The (100) surface of RbIO2F2 (space group Pca21) (film thickness 12.7 Å) was studied in DFT (r2SCAN), where its CBM depth below vacuum equals 2.0 eV.

Within SevenNet-0 (machine-learned potential), the (010) surface of NiAgIn2 intermetallic (space group Imm2) (film thickness 10.8 Å) is found to have a surface energy per unit area of 0.8 J/m2.

Within PBEsol+D3, an I(Br) center in vacancy-ordered double perovskite Cs2TeBr6 (1/24 substitution) is found to have a substitution energy of 0.4 eV.

The (010) surface of CdPbAsP (space group Cc) (film thickness 4.3 Å) was studied in r2SCANh, where its calculated electronic band gap equals 1.5 eV.

A V(In)⁰ center (11-fold site) in CuIn2 intermetallic (space group I41/acd) (Cu-rich limit, 24-atom supercell) was studied in hybrid DFT (HSE06) (remark: doubtful: it includes the strain energy of another functional's geometry), where its E_f equals 0.9 eV.

The (100) surface of Au5Ag2Cu intermetallic (space group I4/mmm) (film thickness 4.0 Å) was studied in HISS (remark: doubtful: it includes the strain energy of another functional's geometry), where its surface energy per unit area equals 1.1 J/m2.

Within DFT (PBEsol), the (101) surface of FeRh3Al2 intermetallic (space group P4/mmm) (film thickness 11.2 Å) is found to have a surface energy per unit area of 2.7 J/m2.

A V(Li)⁰ center in CsLiTlBi intermetallic (space group R3m) (32 atoms/cell) was studied in DFT (r2SCAN), where its average outward displacement of the defect's nearest neighbors equals -0.080 Å and its greatest distance moved by any host atom equals 0.165 Å.

Mg4Ag2InGaS8 (space group Amm2) was studied in mBJ, where its median photon energy of the optical transitions equals 7.723 eV.

The (11-20) surface of hafnium zinc aluminum nitride (Hf4ZnAlN2) (space group P-6m2) (film thickness 8.0 Å) was studied in DFT (r2SCAN), where its N(E) within ~0.2 eV of E_F equals 0.535 states/eV per atom.

Within MGGAC, the (100) surface of ruthenium silicide (Ru2Si) (space group C2/m) (film thickness 9.7 Å) is found to have a N(E) within ~0.2 eV of E_F of 0.759 states/eV per atom.

Within PET-OMAD-S (machine-learned potential), a Pd(Sc)⁰ center in ScPdZn4 intermetallic (space group F-43m) (vs. pure elements, 24 atoms/cell) is found to have an E_f of 0.6 eV.

Within DFT (r2SCAN), ScHfCoCu intermetallic (space group F-43m) is found to have a N(E) within ~0.4 eV of E_F of 0.575 states/eV per atom, a spin polarization around the Fermi energy of 6.93 % and a maximum spin magnetic moment on a single atom of 1.190 Bohr magnetons.

Within DFT (r2SCAN), a Zn(Ga)⁰ center in Sc4RhZnGa2 intermetallic (space group R-3m) (32 atoms/cell) is found to have a N(E) within ~0.4 eV of E_F of 0.495 states/eV per atom.

A Ge(P) center in ε-VPO5 (space group Cc) (1/4 substitution) was studied in BLYP+U, where its cell spin magnetic moment equals 0.998 Bohr magnetons and its maximum spin magnetic moment on a single atom equals 0.236 Bohr magnetons.

A P(O) center (site 3 of 6) in Bi2S3O12 (space group C2/c) (1/24 substitution) was studied in PBEsol+SOC, where its cell spin magnetic moment equals 1 Bohr magnetons, its maximum spin magnetic moment on a single atom equals 0.386 Bohr magnetons and its maximum absolute m_orb over all atomic sites equals 0.007 Bohr magnetons.

Within DFT (PBEsol), Ti6CN2 (space group P42/mnm) is found to have an elastic modulus C33 of 435.6 GPa, an elastic modulus C44 of 133.1 GPa, a Hill-averaged Poisson ratio of 0.245, a longitudinal sound velocity v_l (polycrystalline) of 8.860 km s⁻¹, an aggregate shear-wave velocity V_S of 5.147 km s⁻¹ and a Debye characteristic temperature from elastic data of 736.8 K.

The (10-11) surface of Rh4Cu intermetallic (space group R-3m) (film thickness 4.6 Å) was studied in DFT (r2SCAN), where its surface energy per unit area equals 2.4 J/m2.

In substituting for Si (site 2 of 3) in Sn3Si5Ge8 (space group I-4) (1 in 10) was studied in DFT (r2SCAN), where its substitution energy equals 0.4 eV.

Within DFT (r2SCAN), a Cd(Nb) center in monoclinic AlNbO4 (space group C2/m) (16.7% Cd-doped) is found to have a cell spin magnetic moment of 3 Bohr magnetons and a maximum spin magnetic moment on a single atom of 1.008 Bohr magnetons.

A N(B) center (site 4 of 4) in beta-B3Si (1/24 substitution) was studied in DFT-LDA, where its calculated largest gap near E_F equals 0.885 eV and its calculated E_gap (HOMO-LUMO) equals 0.000 eV. When undoped B3Si (Imma) is measured, the band gap is 2.0 eV (diffuse reflectance).

Within DFT (r2SCAN), Cs3IrH6 (space group Fm-3m) is found to have an effective mass of electrons of 0.50 m_0.

Within DFT (PBEsol), a V(Y)⁰ center in yttrium iron germanide (YFeGe2) (space group R-3m) (vs. pure elements, 32 atoms/cell) (remark: not the ground state; doubtful) is found to have an E_f of 3.4 eV.

Within rVV10, Ge14Sb2Se19 (space group P1) (two dopants in close proximity) is found to have a closest separation of the Sb atom pair of 2.998 Å.

C15 TaV2 was studied in DFT (r2SCAN), where its N(E) within ~0.4 eV of E_F equals 1.401 states/eV per atom.

Within DFT (PBEsol), the (010) surface of magnesium cadmium mercury sulfide (MgCdHgS3) (space group Imm2) (film thickness 6.2 Å) is found to have a calculated electronic band gap of 1.6 eV.

Within HISS, Ag2CdGeS4 (space group Pmn21) is found to have a calculated largest gap near E_F of 2.266 eV and a calculated E_gap (HOMO-LUMO) of 2.266 eV. When Ag2CdGeS4 (orthorhombic, Pna2_1, Pna21) is measured, the band gap is 2.32 eV.

Fe5AgPt3Ni (space group Pmm2) was studied in HISS (remark: doubtful: it includes the strain energy of another functional's geometry), where its formation energy referenced to the Pmmm phases of Fe5Pt4Ni and Fe5Ag4Ni equals -35.21 meV/atom.

Zr5Ni3 (space group P-4m2) was studied in DFT (PBEsol), where its formation energy equals -0.1 eV/atom.

HfSn2GeO8 (space group Immm) was studied in DFT (r2SCAN), where its V/N equals 12 Å³/atom.

The (100) surface of La6AgGa intermetallic (space group I4/mmm) (film thickness 10.6 Å) was studied in DFT (r2SCAN), where its N(E) within ~0.2 eV of E_F equals 1.070 states/eV per atom.

Within optPBE-vdW, TiWCoPt (space group Pmmm) is found to have a N(E) within ~0.4 eV of E_F of 0.935 states/eV per atom.